First-principles data

compound	symmetry	system	functional	remark	result	expt.
rhombohedral chromium silicon telluride	R3̄	uniaxial [11̄00] strain of +2.4%, laterally clamped	PET-OMat-S+D3(BJ) (machine-learned potential)	-	lowest Γ-point phonon frequency excluding acoustic modes (imaginary reported as negative) 78.65 cm-1	-
tetragonal Mg₂Y₃Sc	P4/mmm	-	DFT (r2SCAN)	-	lowest Γ-point phonon frequency excluding acoustic modes (imaginary reported as negative) 74.04 cm-1	-
orthorhombic Y₂S₂Se	Immm	shear strain of +4.5% between the [010] and [100] directions	DFT (PBEsol)	-	lowest Γ-point phonon frequency excluding acoustic modes (imaginary reported as negative) 57.46 cm-1	-
trigonal silicon carbide	P3m1	(112̄0) plane strained biaxially by +1.5%	DFT (r2SCAN)	-	lowest Γ-point phonon frequency excluding acoustic modes (imaginary reported as negative) 169.8 cm-1	-
orthorhombic Y₂NiZn	Amm2	-	DFT (r2SCAN)	-	lowest Γ-point phonon frequency excluding acoustic modes (imaginary reported as negative) 100.5 cm-1	-
TeSe2	C2	+1.6% uniaxial strain along [010], other dimensions held	optB86b-vdW	doubtful: it relaxed to a cell whose proportions differ from the given one's by over 8%	lowest Γ-point phonon frequency excluding acoustic modes (imaginary reported as negative) 99.03 cm-1	-
LiCd2GaO4	I-42m	-	DFT (PBEsol)	-	lowest Γ-point phonon frequency excluding acoustic modes (imaginary reported as negative) 104.0 cm-1	-
rhombohedral Pb₃SnSe₄	R3̄m	(0001) plane strained biaxially by -3%	BEEF-vdW	-	lowest Γ-point phonon frequency excluding acoustic modes (imaginary reported as negative) -34.61 cm-1	-
monoclinic yttrium borate	P2₁/m	-	DFT (PBEsol)	-	lowest Γ-point phonon frequency excluding acoustic modes (imaginary reported as negative) -127.5 cm-1	-
ZnTe	F-43m	+2.25% shear strain between [001] and [110]	DFT (r2SCAN)	-	lowest Γ-point phonon frequency excluding acoustic modes (imaginary reported as negative) 173.8 cm-1; average ε∞ 7.857; static refractive index n(0) averaged over directions 2.803	unstrained ZnTe (F-43m): electronic permittivity 7.28; unstrained ZnTe (zincblende, F-43m): refractive index 2.72 (at 2870 nm)
triclinic Cd₂Zn₄Se₄STe	P1	-	DFT (PBEsol)	-	lowest Γ-point phonon frequency excluding acoustic modes (imaginary reported as negative) 43.18 cm-1	-
CsPbSb	P63mc	-	DFT (PBEsol)	-	lowest Γ-point phonon frequency excluding acoustic modes (imaginary reported as negative) 25.29 cm-1	-